DFT results

Calculations on orthorhombic Ta$_3$Mo$_2$ in Fmmm with TPSS yield a V/N of 16.9 Å³/atom.

When ZnPd (P4/mmm) is measured, the volume is 14.06 Å³/atom (diffraction). Calculations on L10 ZnPd in P4/mmm with PBE yield a V/N of 14.5 Å³/atom.

In the lab, unstrained CuGaS2 (I-42d) shows a volume of 18.75 Å³/atom (diffraction). Calculations on trigonal CuGaS$_2$ in P3m1 (-2% biaxial strain in the (0001) plane) with PBEsol yield a V/N of 17.9 Å³/atom.

With PBE, we obtain for tetragonal WReO$_6$ in P4/mmm (-3% biaxial strain in the (110) plane) a V/N of 13.4 Å³/atom.

In the lab, Ba2Fe2OS2F2 (I4/mmm) shows a volume of 18.03 Å³/atom (diffraction). Calculations on tetragonal Ba$_2$Fe$_2$OS$_2$F$_2$ in I4/mmm with PBEsol yield a V/N of 17.4 Å³/atom.

In experiments on NaMnO2 (C2/m) at ambient pressure, the volume is 10.70 Å³/atom (diffraction). With PBE, we obtain for triclinic NaMnO$_2$ in P-1 (at 4.5 GPa) a V/N of 10.7 Å³/atom.

With PBEsol, we obtain for CuAu-type Ga$_{0.5}$In$_{0.5}$P a V/N of 22.6 Å³/atom.

Calculations on hexagonal ordered InSe$_{0.5}$S$_{0.5}$ in P-6m2 with PBE+D3(BJ) yield a V/N of 27.9 Å³/atom.

With r²SCAN, we obtain for Sr2Hf2O5Te in I422 (at 4 GPa) a V/N of 16.1 Å³/atom.

With MACE-MPA-0 (machine-learned potential), we obtain for rhombohedral CdMnSe$_2$ in R-3m (-1.2% biaxial strain in the (0001) plane) a V/N of 21.9 Å³/atom.

Calculations on orthorhombic InBAl$_2$N$_4$ in Pmm2 with PET-MAD-S 1.6 (machine-learned potential) yield a V/N of 10.6 Å³/atom.

Experimentally, unstrained ZrO2 (P42/nmc) has a volume of 11.16 Å³/atom (diffraction). Calculations on ZrO2 in P42/nmc (+2% uniaxial strain along [110]) with rigid-ion Morse (force field) (remark: doubtful) yield a V/N of 11.2 Å³/atom.

With r²SCAN, we obtain for tetragonal NbV$_4$Si$_3$ in I4/mcm a V/N of 13.6 Å³/atom.

Calculations on cubic Mo$_6$GaAs in Pm-3 (-1% biaxial strain in the (001) plane) with PBE yield a V/N of 15.1 Å³/atom.

With PET-MAD-S 1.6 (machine-learned potential), we obtain for Mg4SSe2Te in P3m1 a V/N of 27.1 Å³/atom.

In experiments on Si (Fd-3m), the volume is 20.02 Å³/atom (298 K, diffraction). With SCAN, we obtain for diamond cubic Si in Fd-3m a V/N of 20.0 Å³/atom.